First-principles data

Task: estimate the r²SCAN result for monoclinic AlPO4 (P21, no. 4).
Answer: Raman shift of the strongest line 260 1/cm, percent area of the most intense Raman band 28, Raman scattering efficiency S of the strongest mode 16 ×10⁻⁹ per cm per sr, total Raman scattering efficiency S 57 ×10⁻⁹ per cm per sr and mean ε∞ 2.10
When AlPO4 (P3221) is measured, the electronic permittivity is 2.35 (along c, optical value quoted from Weber's handbook).

Q: What does r2SCAN+rVV10 and r2SCAN give for orthorhombic HfS3 (Cmcm, no. 63)?
A: The Raman shift of the strongest line is 529 1/cm, the percent area of the most intense Raman band is 61, the Raman scattering efficiency S of the strongest mode is 5700 ×10⁻⁹ per cm per sr, the total Raman scattering efficiency S is 9200 ×10⁻⁹ per cm per sr and the mean ε∞ is 6.60.

Q: What does r2SCAN+rVV10 and r2SCAN give for tetragonal WOBr4 (I4, no. 79)?
A: The Raman shift of the strongest line is 238 1/cm, the percent area of the most intense Raman band is 22, the Raman scattering efficiency S of the strongest mode is 5800 ×10⁻⁹ per cm per sr, the total Raman scattering efficiency S is 26000 ×10⁻⁹ per cm per sr and the mean ε∞ is 6.06.

Task: estimate the r2SCAN+rVV10 and r2SCAN result for orthorhombic SrB2Se6 (Cmc21, no. 36).
Answer: Raman shift of the strongest line 279 1/cm, percent area of the most intense Raman band 36, Raman scattering efficiency S of the strongest mode 3200 ×10⁻⁹ per cm per sr, total Raman scattering efficiency S 8700 ×10⁻⁹ per cm per sr and mean ε∞ 5.65

Task: estimate the r²SCAN result for hexagonal SnPt.
Answer: Raman shift of the strongest line 140 1/cm

Task: estimate the r²SCAN result for rhombohedral BaMg3C4O12 (R32, no. 155).
Answer: Raman shift of the strongest line 1120 1/cm, percent area of the most intense Raman band 31, Raman scattering efficiency S of the strongest mode 32 ×10⁻⁹ per cm per sr, total Raman scattering efficiency S 100 ×10⁻⁹ per cm per sr and mean ε∞ 2.68

Q: What does r²SCAN give for aluminate sodalite Al6Sr4O12S?
A: The Raman shift of the strongest line is 109 1/cm, the percent area of the most intense Raman band is 22, the Raman scattering efficiency S of the strongest mode is 17 ×10⁻⁹ per cm per sr, the total Raman scattering efficiency S is 77 ×10⁻⁹ per cm per sr and the mean ε∞ is 2.68.

Q: What does r²SCAN give for Sr4LaO(BO3)3 (Cm)?
A: The Raman shift of the strongest line is 307 1/cm, the percent area of the most intense Raman band is 17, the Raman scattering efficiency S of the strongest mode is 16 ×10⁻⁹ per cm per sr, the total Raman scattering efficiency S is 97 ×10⁻⁹ per cm per sr and the mean ε∞ is 3.00.